We ran LDA on BaPbNb2O6 (space group P4/mmm) (P4/mmm order with 33% unlike pairs) and found that its density of states within about 0.4 eV of the Fermi energy is 0.289 states/eV per atom.
We ran SevenNet-0 (machine-learned potential) on Ca2AlTaO6 (space group P4/mmm) and found that its Voigt–Reuss–Hill shear modulus is 98.33 GPa, its VRH-averaged elastic modulus E is 249.7 GPa, its stiffness matrix element C11 is 373.7 GPa, its stiffness matrix element C12 is 96.98 GPa, its stiffness matrix element C13 is 103.6 GPa and its stiffness matrix element C33 is 282.9 GPa.
When W2Mo3 (space group C2/m) (+1.5% uniaxial strain along [100]) is calculated with r²SCAN, the distance from tungsten to the furthest atom in its first coordination sphere is 2.760 Å and the average lateral strain is -0.405 %.
We ran AM05+U on tetragonal strontium titanium oxide (-2% biaxial strain in the (001) plane) and found that its electron effective mass m* is 0.71 m0. Measurements on unstrained SrTiO3 (I4/mcm) find an electron mass of 1.5 m_e (single crystal, quantum oscillations).
We ran AM05 on CrN (space group P-6m2) (-2.4% biaxial strain in the (11-20) plane) and found that its volume per atom is 7.5 Å³/atom. In the lab, unstrained CrN (Fm-3m) shows a volume of 8.92 Å³/atom (diffraction).
We ran GGA-PBE on α-disodium disulfide and found that its ΔE relative to P63/mmc is 2.45 meV/atom.
We ran GGA-PBE on HfVO4 (space group Cmmm) (-1% uniaxial strain along [001]) and found that its net magnetic moment μ is 0.17 μB per atom.
When HfZrTi2O8 (space group Pm) is calculated with GGA-PBEsol, the electron effective mass m* is 1.65 m0.
When MnGa4 (space group Im-3m) (+3% uniaxial strain along [111], other dimensions held) is calculated with GGA-PBE, the net magnetic moment μ is 0.00 μB per atom.
When Zr2Cd (space group I4/mmm) is calculated with LDA, the theoretical band gap E_g is 0.00 eV.
We ran MACE-MPA-0 (machine-learned potential) on rock-salt ScP (space group Fm-3m) and found that its Voigt–Reuss–Hill shear modulus is 73.78 GPa, its VRH-averaged elastic modulus E is 178.2 GPa, its stiffness matrix element C11 is 239.6 GPa, its stiffness matrix element C12 is 32.59 GPa and its stiffness matrix element C44 is 58.65 GPa.
When Co2Pd (space group P-3m1) (-2% biaxial strain in the (0001) plane) is calculated with GGA-PBEsol (remark: without LO-TO splitting), the highest phonon wavenumber at q = 0 (without LO–TO splitting) is 298 1/cm.
We ran GGA-PBE on Ti3TaSi8 (space group Cm) (+3.6% uniaxial strain along [010]) and found that its density of states within about 0.4 eV of the Fermi energy is 0.341 states/eV per atom.
When IrPt2NiSi4 (space group Pm) (-3% biaxial strain in the (001) plane) is calculated with GGA-PBEsol, the lattice parameter along the a axis is 5.220 Å, the b is 3.401 Å, the length of lattice vector c is 6.100 Å, the ρ_calc is 11.55 g/cm^3, the average distance from each atom to its closest neighbor is 2.361 Å and the shortest Ni–neighbor distance in the first coordination shell is 2.339 Å.
When WReS4 (space group P-6m2) is calculated with rev-vdW-DF2, the density of states within about 0.2 eV of the Fermi energy is 0.547 states/eV per atom, the degree of spin polarisation around E_F is 15.14 % and the highest spin magnetic moment among all atomic sites is 0.395 μ_B.
We ran r²SCAN on WMoO6 (space group Imma) and found that its lattice parameter along the a axis is 7.487 Å, its b is 7.487 Å, its length of lattice vector c is 8.039 Å, its ρ_calc is 5.539 g/cm^3, its average distance from each atom to its closest neighbor is 1.812 Å and its distance from molybdenum to the furthest atom in its first coordination sphere is 1.897 Å.